Computed values

## MgO, under biaxial strain of -1.5% in the (001) plane
HSE06 results
calculated minimum direct band gap: 6.599 eV
observed: unstrained MgO (magnesia, Fm-3m): band gap = 7.8 eV

## fluorite CdF2 (Fm-3m), +0.8% biaxial strain in the (001) plane
PBEsol results
calculated minimum direct band gap: 3.322 eV
observed: unstrained CdF2 (Fm-3m): smallest direct gap = 8.7 eV